Computed values

With r2SCAN meta-GGA, we obtain for FeAuOSe (Cmme) a net magnetic moment of 0.00 μB per atom. With r²SCAN+rVV10, we obtain for NiPtFeMn (Pmmm) a net magnetic moment of 0.00 μB per atom. With PBE+U, we obtain for FeMnIn2O6 (P21/c) a net magnetic moment of 0.00 μB per atom. Calculations on NiCoFe2 (P2/m) with LDA (VWN) yield a net magnetic moment of 1.83 μB per atom. Calculations on AgCu2F3 (P-3m1) with DFT (PBE) yield a net magnetic moment of 0.00 μB per atom. Calculations on V2WMoS8 (P-6m2) (-3% biaxial strain in the (0001) plane) with DFT-LDA yield a net magnetic moment of 0.00 μB per atom. Calculations on Ga2Mn6CN (P4/mmm) (-1.5% [001] uniaxial strain) with rSCAN yield a net magnetic moment of 1.70 μB per atom. With DFT (PBE), we obtain for Ir5Mn3C2 (Amm2) a net magnetic moment of 0.85 μB per atom. Calculations on Pt4Fe3Mn (I4/mmm) with DFT (PBE) (remark: not the ground state) yield a net magnetic moment of 1.71 μB per atom. Calculations on PtCo2Fe3 (P-3m1) (under +3.38% shear between [11-20] and [0001]) with DFT (PBE) yield a net magnetic moment of 2.08 μB per atom. Calculations on DyTaO4 (P2/c) with revTPSS yield a net magnetic moment of 0.83 μB per atom. Calculations on OsCaO2Te (P4/mmm) with DFT (PBE) yield a net magnetic moment of 0.03 μB per atom. With DFT (PBEsol), we obtain for Fe3Mn (R-3m) (ε_biax = +1% in the (11-20) plane, all other strains zero) a net magnetic moment of 1.80 μB per atom. As measured, unstrained TiGdGe (I4/mmm) has a saturation moment per atom of 2.333 μB (polycrystal, 10 K, saturation magnetisation). Calculations on CeScSi-type TiGdGe (ε_biax = -3% in the (001) plane) with r2SCAN meta-GGA yield a net magnetic moment of 2.98 μB per atom. With DFT (PBE), we obtain for PtCo2Ir (C2/m) a net magnetic moment of 1.07 μB per atom. With DFT (PBEsol), we obtain for FePtNi4 (P3m1) (+1% biaxial strain in the (0001) plane, other dimensions held) a net magnetic moment of 0.90 μB per atom.